Benchmark for LiSb3O8 (P21/c)

Volume
- calculated, hybrid DFT (HSE06): 11.27 Å³/atom
- calculated, DFT (r2SCAN): 11.32 Å³/atom
- calculated, DFT (PBEsol): 11.44 Å³/atom
- calculated, PET-OMat-S (machine-learned potential): 11.8 Å³/atom
- measured: 11.20 Å³/atom (diffraction)